crystal  space group  system  method  remark  result  experimental value
tetragonal Sc₃InGaN₅  #107  uniaxial strain ∥ [001]: +0.5%  DFT-PBEsol  -  strain energy Es 0.189 meV atom⁻¹; uniaxial stress σ (positive in tension) 1.276 GPa  -
CuPt-ordered InP₀.₅As₀.₅  -  uniaxial strain ∥ [0001]: +1%  GFN1-xTB (tight binding)  -  average volume per atom 27.3 Å³/atom  -
cubic PdSi  #221  under 1.5 GPa pressure  DFT-PBEsol  -  electronic density of states near the Fermi level (within about 0.2 eV) 0.328 states/eV per atom; Fermi velocity averaged over the Fermi surface 9.417 10⁵ m/s  -
hexagonal ordered W₀.₅Mo₀.₅Ru₃  #187  -  MACE-MPA-0 (machine-learned potential)  -  frequency of the lowest Γ-point optical mode (negative values denote imaginary frequencies) 99.16 cm-1  -
zincblende AgI  -  -  DFT-PBE  -  average volume per atom 36.3 Å³/atom  volume 34.31 Å³/atom (diffraction)
rhombohedral BiFeO₃  #161  (0001)-layered antiferromagnetic order  DFT-r2SCAN  -  magnetic moment 0.00 μB per atom  BiFeO3 (perovskite): saturation moment per atom 0.01 μB (in a saturating field, 5 K, weak ferromagnetism of canted antiferromagnet, epitaxial film, SQUID magnetometry)
tetragonal MgCu₃O₄  #99  -  revTPSS  -  electronic density of states near the Fermi level (within about 0.2 eV) 0.338 states/eV per atom  -
tetragonal Hf₂ZrTiO₈  #111  -  AM05  doubtful: it includes the strain energy of another functional's geometry  E_form -3.44 eV/atom  -
ordered W₀.₅Mo₀.₅Te₂  -  two-dimensional (2D) nanosheet  DFT-PBE  -  E_vac − EF 4.39 eV  -
rhombohedral ordered AlP₀.₈As₀.₂  #160  -  DFT-PBE  without LO-TO splitting  top zone-centre optical mode 459 cm-1  -
orthorhombic VW₃  #65  ε_biax = -0.5% in the (001) plane  DFT-PBE  -  average volume per atom 15.4 Å³/atom  -
rhombohedral PdAuAgPb  #166  under 5 GPa pressure  PET-OMAD-S (machine-learned potential)  -  average volume per atom 17.6 Å³/atom  -
Sc3In2Al3N8  Cm  -  DFT-PBE  doubtful  me* 1.49 m0  -
YSc2Al2N5  R3m  -0.75% biaxial strain in the (10-10) plane  DFT-PBE  -  strain energy Es 1.693 meV atom⁻¹; mean in-plane stress σ∥ (positive = tensile) -3.210 GPa  -
monoclinic RuNiSi₂  #4  ε_biax = +1.6% in the (100) plane  DFT-r2SCAN  -  frequency of the lowest Γ-point optical mode (negative values denote imaginary frequencies) 133.6 cm-1  -
orthorhombic In₂GaNAs₂  #44  -  PW91  doubtful: it includes the strain energy of another functional's geometry  E_form 0.01 eV/atom  -
OsGe  P213  -  DFT-PBE  -  average volume per atom 15.2 Å³/atom  -
Al8Te3Se3S2  P3m1  -  PBE+D3(BJ)  -  average volume per atom 25.8 Å³/atom  -
hexagonal MgSi₃  #187  -  rSCAN  doubtful: it includes the strain energy of another functional's geometry  E_form 0.52 eV/atom  -
trigonal GeSi₅C₆  #156  in the unit cell of SnSi₅C₆  r2SCAN+SOC  -  reciprocal of the direction-averaged inverse hole effective mass 0.561 m0  -
famatinite Ga₀.₇₅Al₀.₂₅As  -  ε_biax = +1.5% in the (100) plane  PET-OMat-S (machine-learned potential)  -  frequency of the lowest Γ-point optical mode (negative values denote imaginary frequencies) 78.26 cm-1  -
wurtzite InN  #186  ε_biax = +2% in the (10-10) plane  SevenNet-l3i5+D3(BJ) (machine-learned potential)  -  frequency of the lowest Γ-point optical mode (negative values denote imaginary frequencies) 83.06 cm-1  -
Rb3K3Cu2O2  P-4m2  -  DFT-PBE  without LO-TO splitting  top zone-centre optical mode 267 cm-1  -
monoclinic ordered Si₁.₅Ge₀.₅C  #9  (001) in-plane biaxial strain of +2.4%, no out-of-plane cell relaxation  DFT-r2SCAN  -  avg. NN distance rNN 2.008 Å; shortest Si nearest-neighbour distance 1.944 Å; maximum distance from Si to its first-shell neighbors 2.078 Å  -
tetragonal TaW₃Si₈  #139  -  MACE-MPA-0 (machine-learned potential)  -  average volume per atom 13.7 Å³/atom  -
cubic ordered Sn₀.₁₂₅Si₀.₈₇₅  #215  ε_biax = -0.5% in the (001) plane  DFT-PBE  without LO-TO splitting  top zone-centre optical mode 474 cm-1  -
Nb₂AlC MAX phase  #194  under 12 GPa pressure  DFT-PBE  without LO-TO splitting  top zone-centre optical mode 670 cm-1  -
wurtzite GaN  #186  -  DFT-PBEsol  -  lattice parameter a 3.181 Å; unit-cell parameter c 5.184 Å; density 6.120 g cm⁻³; avg. NN distance rNN 1.945 Å; shortest Ga nearest-neighbor distance 1.945 Å  a = 3.19, c = 5.18 Å (2H), density 6.07 g/cm³ (hexagonal)
Hf2InC  P63/mmc  on the lattice of Nb2InC  PW91  -  electronic density of states near the Fermi level (within about 0.2 eV) 0.259 states/eV per atom  -
rhombohedral Cs₂O  #166  ε_biax = -2% in the (0001) plane  PET-OMat-S (machine-learned potential)  -  average volume per atom 38.1 Å³/atom  unstrained Cs2O (R-3m): volume 33.10 Å³/atom (diffraction)
orthorhombic NbW₂MoSe₈  #25  uniaxial strain ∥ [001]: +1%  GFN1-xTB (tight binding)  -  average volume per atom 18.8 Å³/atom  -
trigonal ZrSnS₂Se₂  #156  uniaxial strain ∥ [1-100]: -1%  PBE+D3(BJ)  -  lattice parameter a 3.693 Å; unit-cell parameter c 11.83 Å; density 5.103 g cm⁻³; avg. NN distance rNN 2.609 Å; shortest Sn nearest-neighbour distance 2.589 Å; maximum distance from Sn to its first-shell neighbors 2.692 Å  -